Calculated properties

Q: What does HSE06 hybrid DFT give for K2NaTa3O9 (space group P-3m1)?
A: The calculated VBM–CBM gap is 3.63 eV.

Q: What does HSE06 hybrid DFT give for CaAl2S4 (space group I422) (on the lattice of SrAl2S4)?
A: The calculated VBM–CBM gap is 4.57 eV.
In experiments on unstrained CaAl2S4 (Fddd), the band gap is 4.83 eV (single crystal, 13 K, optical absorption).

Q: What does HSE12 give for HgZn3Se3Te (space group R3m)?
A: The calculated VBM–CBM gap is 1.36 eV.

Q: What does GLLB-SC give for ordered Al0.5Ga0.5N (space group P-4m2) (4 + 4 superlattice)?
A: The calculated VBM–CBM gap is 4.03 eV.

Task: estimate the DFT (PBEsol) result for CaCd2Zn2Te5 (space group Imm2).
Answer: calculated VBM–CBM gap 0.99 eV

Task: estimate the SG4 result for hR24-WB3 (space group R-3m).
Answer: calculated VBM–CBM gap 0.00 eV

Task: estimate the DD-RSH-CAM result for CsKNa2Se2 (space group P4mm).
Answer: calculated VBM–CBM gap 3.66 eV

Q: What does HSE03 give for In4AlSb2P3 (space group Cm)?
A: The calculated VBM–CBM gap is 0.68 eV.

Task: estimate the HSE06 hybrid DFT result for rhombohedral perovskite KNbO3 (+4.5% shear strain between [11-20] and [1-100]).
Answer: calculated VBM–CBM gap 3.63 eV

Task: estimate the WC result for cubic perovskite SrFeO3 (space group Pm-3m) (+4.5% uniaxial strain along [001]).
Answer: calculated VBM–CBM gap 0.00 eV
In experiments on SrFeO3 (Pm-3m), the band gap is 0.0 eV (film, ellipsometry).

Task: estimate the GW (G₀W₀@HSE06) result for TlHfS2Cl (space group P21/m) (+3% uniaxial strain along [010], other dimensions held).
Answer: calculated VBM–CBM gap 2.76 eV

Task: estimate the GW (G₀W₀@r2SCAN) result for Rb3Al2GaBi3H3 (space group R3) (+3% uniaxial strain along [1-100], other dimensions held).
Answer: calculated VBM–CBM gap 0.79 eV

Task: estimate the N12 result for Sr3Ca3Pt3Ag2Au (space group C2) (+2.4% biaxial strain in the (100) plane, other dimensions held).
Answer: calculated VBM–CBM gap 0.00 eV

Q: What does DD-RSH-CAM give for Na2TlPSe4 (space group I-42m)?
A: The calculated VBM–CBM gap is 3.25 eV.

Task: estimate the HSE06 hybrid DFT result for Hf3Si5 (space group P-62m).
Answer: calculated VBM–CBM gap 0.00 eV

Q: What does DFT (PBEsol) give for Ca2SnSe2S2 (space group Pbam)?
A: The calculated VBM–CBM gap is 0.26 eV.